Calculations on α-Sn (Fd-3m) (+1% biaxial strain in the (110) plane, other dimensions held) with r²SCAN yield a mean nearest-neighbour (NN) spacing of 2.859 angstrom, a shortest center-to-vertex distance in the Sn coordination polyhedron of 2.859 angstrom and a d$_{max}$ from Sn to its first coordination shell of 2.866 angstrom.

Calculations on MoC (Cmcm) (on the lattice of MoB) with r2SCAN-L yield a DOS within ~0.2 eV of E$_F$ of 0.485 states/eV per atom and an average v$_F$ of 5.201 10⁵ m/s.

With PBEsol, we obtain for LaNiAl$_3$ (No. 119) (at the lattice parameters of LaNiGa$_3$) a lowest ω$_{opt}$(Γ) (< 0 if imaginary) of 37.99 cm-1.

With HISS, we obtain for NaZnCl3 (R-3) a theoretical VBM–CBM gap of 6.42 eV.

With PBEsol, we obtain for CdS (No. 152) (remark: without LO-TO splitting) a highest Γ-point phonon frequency of 295 cm-1. Experiment gives CdS (F-43m) a highest zone-centre phonon of 246 cm⁻¹ (film, 4.1 nm, 100 K, in situ resonant Raman).

Calculations on MgCd4SSe4 (Imm2) with DD-RSH-CAM yield a theoretical VBM–CBM gap of 2.33 eV.

With r²SCAN, we obtain for TiRh$_3$ (No. 221) (-3% uniaxial strain parallel to [001]) a mean atomic volume of 13.8 Å³/atom. Measurements on unstrained TiRh3 (Pm-3m) find a volume of 13.96 Å³/atom (diffraction).

Calculations on NbPO$_5$ (No. 129) with r2SCAN+rVV10 yield a mean atomic volume of 12.0 Å³/atom. In the lab, NbPO5 (P4/n) shows a volume of 11.97 Å³/atom (298 K, diffraction).